Measurements on unstrained WC (P-6m2) find a band gap of 0 eV (a metal, no gap). According to PBEsol, hexagonal WC (-3% (0001) biaxial strain) has a calculated band gap of 0.00 eV. Measurements on SiO2 (phase not stated) find a formation enthalpy of -3.147 eV/atom (298 K, crystalline). At the LAK level, SiO2 (I4/mmm) (remark: doubtful: it includes the strain energy of another functional's geometry) shows a ΔHf of -3.04 eV per atom. According to PBE, Pd4PbSi (Pmmn) has a volumetric mass density of 10.86 g/cc, a mean nearest-neighbour (NN) spacing of 2.483 Å, a unit cell dimension a of 4.469 Å, a lattice parameter b of 5.668 Å, a c-axis lattice parameter of 7.977 Å and a ⟨d⟩ from the Pb site to its 11 NNs of 3.043 Å. According to PBE0, MgZnTe2 (R3m) has a calculated direct gap Eg,dir of 3.049 eV. According to MS2, HfZr2SiO8 (C2/m) (uniaxially strained by -2% along [100]) has a CBM effective mass of 0.69 mₑ. Measurements on unstrained BaNi2As2 (I4/mmm) find a = 4.112, c = 11.54 Å. At the PBE level, tetragonal BaNi2As2 (uniaxially strained by -1% along [001]) shows a unit cell dimension a of 4.172 Å, a c-axis lattice parameter of 11.74 Å, a volumetric mass density of 6.577 g/cc, a mean nearest-neighbour (NN) spacing of 2.587 Å, a shortest As–X distance (X in the first shell) of 2.368 Å and a maximum distance from As to its first-shell neighbors of 2.368 Å. At the rVV10 level, alpha-CoI2 (P-3m1) (remark: not the ground state; doubtful) shows a mean density of states in a window of roughly ±0.2 eV centred on EF of 0.926 states/eV per atom. According to MACE-MPA-0 (machine-learned potential), Cd2AsI (P-6m2) has a lowest zone-center optical phonon frequency (negative if imaginary) of 21.20 1/cm. According to PET-OMat-S (machine-learned potential), PbSi2C3 (P3m1) (P = 1.5 GPa) has an atomic volume of 12.9 Å³ per atom. At the PET-OMat-S (machine-learned potential) level, SnSi3Ge4 (Pmm2) (-4.5% (001) biaxial strain) shows an atomic volume of 22.4 Å³ per atom. According to GLLB-SC, Cu2Sc2S3Se (C2) (at 1 GPa) has a CBM effective mass of 0.96 mₑ. According to rSCAN, SnGe4Pb (P3m1) has a mean density of states in a window of roughly ±0.2 eV centred on EF of 0.092 states/eV per atom.